Calculated properties

With DFT (PBEsol), we obtain for SrCu (Cmcm) (wavelength: 555, thickness: 10) a colour coordinate b* of 16, a C* (CIE L*C*h) of 16, a solar absorptance of a flat surface of 38 %, a light transmittance τv of a layer of thickness 10 nm under daylight illumination of 46 %, an energy width of the hyperbolic regime of 0.00 eV and an absolute reflectance anisotropy between polarizations at 555 nm of 21 points.
With HSE06 hybrid DFT, we obtain for In3PTe2 (R3m) a calculated energy band gap of 1.16 eV.
Calculations on LuFeB2 (Pnma) with DFT (PBE) yield a formation enthalpy of -0.55 eV/atom.
With DFT (PBEsol), we obtain for cubic zirconium monophosphide an ωln of 17.9 meV, a clean-limit London penetration depth of 38 nm, a ξ0 (clean limit) of 176 nm, a Fermi-surface variation of the superconducting energy gap Δ of 62 % and a λ × mean-squared phonon energy of 324 meV².
Calculations on LaRuP (Pnma) with r2SCAN meta-GGA yield a net transport spin polarization along the majority-spin direction of 0.0 %.
With r2SCAN meta-GGA, we obtain for Sc2In6SnC (R-3m) a formation enthalpy of -0.24 eV/atom.
With r2SCAN meta-GGA, we obtain for KSbTe2 (R-3m) a high-frequency dielectric constant ε∞ (r2SCAN) of 11.83.
Calculations on ScCr2Ga (I4/mmm) with r²SCAN+rVV10 yield a largest atomic magnetic moment of 3.56 μB, a magnetization of 0.00 T and an energy gain of the FM state over the most stable alternative spin configuration of -473.5 meV per magnetic atom.
Calculations on BaInGe5 (Cmc21) with r²SCAN+rVV10 yield a magnetization M of 0.00 μB/atom.
Calculations on Li5I2Br3 (Cmc21) with r²SCAN+D4 yield a minimum optical vibrational frequency of 20 1/cm, a highest phonon frequency at Γ with the non-analytical term correction of 369 1/cm, a total bandwidth of hyperbolic dispersion of 59 1/cm and a frequency of the softest polar mode of 252 1/cm.
With r2SCAN meta-GGA, we obtain for Hf2PbC (P63/mmc) an atomic volume of 17.9 Å³/atom.
Calculations on AgScS2 (P-421m) with r²SCAN+rVV10 yield a magnetization M of 0.00 μB/atom.
With DFT-LDA, we obtain for KAuZn2 (R-3m) a formation enthalpy of -0.19 eV/atom.
With DFT (PBE), we obtain for aluminium arsenate (Cmmm) a D_calc of 4.93 g/cc, a decomposition energy ΔEd (compound minus competing phases) of 65 meV per atom and an E_coh per atom of 5.06 eV/atom. Experimentally, AlAsO4 (P3121) has a density of 3.25 g/cm³.
Calculations on VWO5(OH) (P1) with r2SCAN meta-GGA yield a magnetization M of 0.00 μB/atom.
With r²SCAN+rVV10, we obtain for NaCaBi (P63/mmc) a magnetization M of 0.00 μB/atom.
With HSE06 hybrid DFT, we obtain for thallous chloride (Fm-3m) a calculated lowest direct bandgap of 3.16 eV. When TlCl (CsCl structure, Pm-3m) is measured, the smallest direct gap is 3.41 eV (4.2 K, X6+ to X6-).
With r²SCAN's bands with HSE06's correction to the gap (with spin-orbit coupling), we obtain for Na2AgSb (Cmcm) a calculated fundamental gap including spin–orbit effects of 1.02 eV.
With rev-vdW-DF2, we obtain for KCu2S2 (Pnnm) a D_calc of 3.86 g/cc, a decomposition energy ΔEd (compound minus competing phases) of 24 meV per atom and an electronic DOS g(EF) of 0.57 per eV per atom.
With r2SCAN meta-GGA, we obtain for CaPbHgF6 (P3m1) a calculated energy band gap of 2.57 eV.
With r²SCAN with independent particles and HSE06's gap, we obtain for CsF3 (R-3m) an IPA optical dielectric constant of 3.26, a difference in optical absorption threshold between polarizations of 3.74 eV and an α(589 nm) of 0.00 per μm.
With HSE06 hybrid DFT, we obtain for BaSrSn (P4/nmm) a calculated lowest direct bandgap of 0.41 eV.
With r2SCAN meta-GGA, we obtain for CsNaRhH5 (Pmm2) a highest zone-centre vibrational wavenumber excluding the longitudinal-optical (LO) shift of 1883 1/cm, a position of the strongest IR band of 1083 1/cm, a fraction of the total IR intensity in the strongest line of 50 %, an IR intensity of the strongest mode of 9390 km/mol per formula unit and a volume-normalised total infrared band strength of 155.37 km/mol per Å³.
With optB88-vdW, we obtain for CsSnP (P3m1) a calculated lowest direct bandgap of 0.59 eV.
With DFT (PBE), we obtain for WRePt2 (P4/mmm) a formation enthalpy of -0.11 eV/atom.
With r²SCAN+rVV10, we obtain for UNbVO8 (P-1) an atomic volume of 13.3 Å³/atom.
With r2SCAN meta-GGA, we obtain for Zr2Pd2GaBi (P-4m2) an atomic volume of 21.0 Å³/atom.
With DFT (PBE), we obtain for Os2ZrAl (Fm-3m) (wavelength: 633, thickness: 10) a smallest principal value of ħω_p of 4.85 eV, a lowest plasmon energy ħω_pl of 20.61 eV, a 633 nm reflectivity of 52 %, a localized surface plasmon resonance quality factor −ε1/ε2 at 633 nm of 0.00, a L* value of 79 and a CIELAB a* of -6.
With r²SCAN+rVV10 with independent particles and HSE06's gap, at long wavelengths, we obtain for RbNbO2Cl2 (P21/m) (gap: HSE06, wavelength: 589, thickness: 500) an index of refraction n(λ → ∞) at the independent-particle level of 1.92 and a Δn(ω→0) in the IPA of 0.100.
Calculations on CrB-type strontium monosilicide with r2SCAN meta-GGA yield a formation enthalpy of -0.55 eV/atom. Experiment gives it a formation enthalpy of -0.5358 eV/atom (powder, 298 K, Knudsen effusion mass spectrometry and weight loss).
Calculations on Hf4CN3 (Pm-3m) with DFT (PBEsol) yield an ωln of 28.3 meV, a clean-limit London penetration depth of 33 nm, a ξ0 (clean limit) of 269 nm, a Fermi-surface variation of the superconducting energy gap Δ of 47 % and a λ × mean-squared phonon energy of 1034 meV².
Calculations on Zr2CuSb3 (P-4m2) with r2SCAN meta-GGA yield an energy width of the hyperbolic regime of 0.06 eV, a C* (CIE L*C*h) of 2, a L* value of 71, a CIELAB a* of 2, a colour coordinate b* of 0.00 and a smallest principal value of ħω_p of 1.79 eV.